DFT results

formula & symmetry & system & theory & remark & result & lab value \\
\hline
AlNa$_2$ScTe$_4$ & P2/m & - & PBEsol & - & minimum optical phonon frequency ω$_{min}$ at the Γ point (imaginary modes negative) 42.29 cm-1 & - \\
Cu$_2$Se$_5$Sr$_2$Zr & C2/m & - & HSE06 & - & calculated minimum vertical band gap 0.906 eV & - \\
AgHfNb & I4mm & - & PBEsol & - & volumetric mass density 11.46 g cm⁻³; mean NN distance 2.887 Å; lattice parameter a 2.887 Å; length of lattice vector c 13.19 Å; mean bond length between the Nb site and its 12 nearest neighbours 2.951 Å & - \\
Mo$_5$Ta$_3$ & Imm2 & - & PET-OMat-S (machine-learned potential) & - & minimum optical phonon frequency ω$_{min}$ at the Γ point (imaginary modes negative) 87.40 cm-1 & - \\
PdTe$_2$ & P$\bar{3}$m1 & - & r2SCAN & - & mean atomic volume 25.1 Å³/atom & volume = 23.90 Å³/atom (113 K, diffraction) \\
CdGeK$_2$O$_4$ & I$\bar{4}$ & - & r2SCAN & - & isotropic shear modulus μ (Hill approximation) 15.88 GPa; Hill-averaged Young's modulus 43.32 GPa; second-order elastic constant C$_{11}$ 120.1 GPa; second-order elastic constant C$_{12}$ 34.66 GPa; second-order elastic constant C$_{13}$ 47.43 GPa & - \\
Ca2Al2S5 & P-3m1 & - & rSCAN & - & electron effective mass m* 0.31 m0 & - \\
CCl$_3$F$_3$Si & C2/m & - & LDA & - & electron effective mass m* 2.33 m0 & - \\
B$_4$Cr$_2$Mn & Immm & - & MACE-MPA-0 (machine-learned potential) & - & formation energy from the elements -0.43 eV/atom & - \\
FeKO$_3$ & Pm$\bar{3}$m & fixed KOsO$_3$ cell & r2SCAN+SOC & - & DOS within ~0.2 eV of E$_F$ 0.342 states/eV per atom; largest single-site spin moment (m$_{max}$) 3.091 μB; maximum absolute local orbital moment 0.010 μB & - \\
ordered W$_{0.5}$Mo$_{0.5}$S$_{1.25}$Te$_{0.75}$ & P3m1 & [11$\bar{2}$0] axis strained uniaxially by -2.4% & rev-vdW-DF2 & - & mean atomic volume 20.1 Å³/atom & - \\
CrNi$_3$Pt$_4$ & I4/mmm & - & HSE06 & doubtful: it includes the strain energy of another functional's geometry & formation energy from the elements -0.33 eV/atom & - \\
HgPb$_5$Se$_3$Te$_3$ & P3m1 & - & r2SCAN & - & electron effective mass m* 0.20 m0 & - \\
MoS$_3$Sr & Pm$\bar{3}$m & - & PBEsol+DMFT & - & calculated electronic band gap 0.00 eV & - \\
G-phase Al$_{12}$Mn & - & [111] axis strained uniaxially by +0.75% & r2SCAN & - & mean atomic volume 15.7 Å³/atom & - \\
Si7C5Ge2 & R3m & at 2 GPa & r2SCAN+rVV10 & - & lattice parameter a 3.013 Å; length of lattice vector c 68.88 Å; volumetric mass density 3.696 g cm⁻³; mean NN distance 1.949 Å; shortest center-to-vertex distance in the C coordination polyhedron 1.849 Å; maximum distance from C to its first-shell neighbors 1.902 Å & - \\